First-principles data

formula & space group & functional & result & experimental value \\
\hline
K3AuPo2 & R-3c, #167 & HSE06 & computed direct gap E_g^dir 2.51 eV & - \\
CaMgTi2O6 & R3, #146 & r2SCAN & computed direct gap E_g^dir 3.78 eV & - \\
CuSe3Cl & C2/m & r2SCAN+rVV10 & computed direct gap E_g^dir 1.04 eV & - \\
Li2TiTeO6 & R3, #146 & r2SCAN & computed direct gap E_g^dir 3.33 eV & Li2TiTeO6 (Pnn2): band gap = 3.67 eV \\
SrTa2N4 & P2/c & HSE06 & computed direct gap E_g^dir 2.63 eV & - \\
Suzuki-type Na6CdCl8 & - & HSE06 & computed direct gap E_g^dir 5.60 eV & - \\
In3Se2Cl5 & P3, #143 & HSE06+D3 & computed direct gap E_g^dir 3.28 eV; crystallographic density D_x 4.37 g cm⁻³; decomposition energy (negative if stable) 26 meV atom⁻¹ & - \\
CaInCl4 & C2/m, #12 & HSE06 & computed direct gap E_g^dir 2.58 eV & - \\
Ca3O2Te & P-3m1, #164 & HSE06 & computed direct gap E_g^dir 0.64 eV & - \\
Pb(HCO2)(OH) & P-1, #2 & HSE06 & computed direct gap E_g^dir 4.85 eV & - \\
Ga3As2SCl & Pmn21 & vdW-DF3-opt2 & computed direct gap E_g^dir 0.71 eV & - \\
Ba3UO6 & R-3, #148 & HSE06 & computed direct gap E_g^dir 4.24 eV & - \\
Ca4Cu3In2P5 & P-6m2 & HSE06 & computed direct gap E_g^dir 1.14 eV; crystallographic density D_x 4.20 g cm⁻³; decomposition energy (negative if stable) -1 meV atom⁻¹ & - \\
stannous chlorofluoride (SnClF) & Pnma, #62 & HSE06 & computed direct gap E_g^dir 4.28 eV & - \\
RbAg3Se2 & C2/m, #12 & HSE06 & computed direct gap E_g^dir 0.87 eV & - \\
LiCaTeI & P4/mmm, #123 & HSE06 & computed direct gap E_g^dir 2.99 eV & - \\
manganese silicon diphosphide (MnSiP2) & I-42d, #122 & HSE06 & computed direct gap E_g^dir 2.28 eV & - \\
CaZnBeN2 & Fmmm, #69 & HSE06 & computed direct gap E_g^dir 3.27 eV & - \\
CaBi2Cl2 & R-3m, #166 & rev-vdW-DF2 & computed direct gap E_g^dir 0.44 eV & - \\
CsKO & F-43m & HSE06 & computed direct gap E_g^dir 3.78 eV & - \\
ThTe3 & P21/m & r2SCAN+rVV10 & computed direct gap E_g^dir 0.78 eV & - \\
Rb3UTaO7 & Cmcm, #63 & HSE06 & computed direct gap E_g^dir 3.71 eV; computed band gap including spin-orbit coupling 3.57 eV & - \\
LiGaSi2N4 & Pmn2_1, #31 & HSE06 & computed direct gap E_g^dir 5.23 eV & - \\
KCuSe & P6_3/mmc, #194 & HSE06 & computed direct gap E_g^dir 1.30 eV; crystallographic density D_x 4.08 g cm⁻³; decomposition energy (negative if stable) -24 meV atom⁻¹ & - \\
Mg2ZnO3 & P-3m1 & HSE06 & computed direct gap E_g^dir 5.08 eV; crystallographic density D_x 4.75 g cm⁻³; decomposition energy (negative if stable) 43 meV atom⁻¹ & - \\
Pb2TiO4 & I4/mmm, #139 & r2SCAN & computed direct gap E_g^dir 1.78 eV & - \\
Ga4P4Se3S13 & P1, #1 & r2SCAN+rVV10 & computed direct gap E_g^dir 2.56 eV & - \\
Ga3AlSn4O4(BO3)4 & P-1, #2 & r2SCAN & computed direct gap E_g^dir 3.38 eV & - \\
Ba3Zr2Te2S5 & I4/mmm, #139 & HSE06 & computed direct gap E_g^dir 0.90 eV & - \\
paraelectric PbBi2Ta2O9 & - & HSE06 & computed direct gap E_g^dir 3.95 eV & - \\
B2 strontium monoxide & - & HSE06 & computed direct gap E_g^dir 4.39 eV; crystallographic density D_x 5.78 g cm⁻³; decomposition energy (negative if stable) 409 meV atom⁻¹ & SrO (Fm-3m): smallest direct gap = 5.79 eV (at X, at an unstated temperature, by optical measurements, on a single crystal); SrO (rock-salt, Fm-3m): density = 5.1 g/cm³ \\
rhombohedral ZnIn2S4 & R3m & HSE06 & computed direct gap E_g^dir 1.10 eV & band gap = 2.99 eV (single crystal, 91 K, optical absorption) \\